- Au2Cu2In3Sn (No. 156): r²SCAN+D3(BJ)-ATM+SOC near-Fermi-level density of states (DOS, window half-width ≈ 0.4 eV) 0.372 states/eV per atom
- MgZn3F8 (No. 71): vdW-DF-cx electron band mass 0.47 m_e
- SiGe5N8 (No. 6), neutral vacancy on the germanium sublattice (V_Ge) (site 4 of 5), 28 atoms/cell: GGA-PBE total spin moment per cell 4 μ_B, highest spin magnetic moment among all atomic sites 0.379 μ_B
- WSe2, niobium dopant on a tungsten site (Nb_W) in a sheet, 6.25% Nb-doped: GGA-PBE work function Φ 5.1 eV
- AlB2-type YSi2, (11-20) surface plane, film 8.1 angstroms in thickness: WC work function Φ 3.8 eV [measured: YSi2 (phase not stated): work function = 3.2 eV (thermionic emission)]
- cubic Mg2Ge, neutral antisite germanium on the magnesium sublattice (Ge_Mg), 24 atoms/cell: PBE0 theoretical largest energy gap near the Fermi level 0.495 eV, theoretical occupied-unoccupied gap 0.495 eV [measured: undoped Mg2Ge (Fm-3m): band gap = 0.54 eV (polycrystal)]
- BeZnSe2 (No. 156), (11-20) surface plane, film 5.8 angstroms in thickness: HSE06@PBE theoretical E_gap 3.4 eV
- BaSrZr2O6 (No. 225): MACE-MPA-0 (machine-learned potential) θ_D from elastic constants 530.0 K
- InGa3Sb4 (P-43m): GGA-PBEsol bulk modulus K 49 GPa
- InGaAlAs3 (No. 44), (100) surface plane, film 8.2 angstroms in thickness: HSE06@PBE theoretical direct band gap 1.773 eV
- MgBe2As2 (No. 164), (11-20) surface plane, film 3.8 angstroms in thickness: PET-OMAD-S (machine-learned potential) γ_surf 0.7 J/m²
- MnCoPtNi (No. 74): GGA-PBEsol average bond length from Mn to its 12 closest atoms 2.572 angstrom
- TaNbC (P3m1): rev-vdW-DF2 (remark: doubtful: it includes the strain energy of another functional's geometry) heat of formation -0.6 eV atom⁻¹
- Ge3SnSi2N8 (No. 1): PET-MAD-S 1.6 (machine-learned potential) G_VRH 105.3 GPa, Hill-averaged Young's modulus 271.8 GPa, highest Γ-point phonon frequency of the simulation cell 937.1 cm^-1, alloy formation enthalpy from the C2 parent compounds Ge3Si3N8 and Ge3Sn3N8 53.88 meV atom⁻¹, Hill-averaged Poisson ratio 0.290, estimated Vickers hardness (empirical correlation) 15.90 GPa
- GeF2 (No. 92): GGA-PBEsol mass density 3.848 g/cm^3, average nearest-neighbor distance ⟨d_NN⟩ 1.892 angstrom, lattice constant a 4.913 angstrom, cell parameter along the c axis 7.910 angstrom, average bond length from Ge to its 4 closest atoms 2.059 angstrom [measured: GeF2 (orthorhombic, P212121): density = 3.64 g/cm³ (298 K)]
- TiFe (No. 221), (110) surface plane, film 4.1 angstroms in thickness: LDA work function Φ 4.4 eV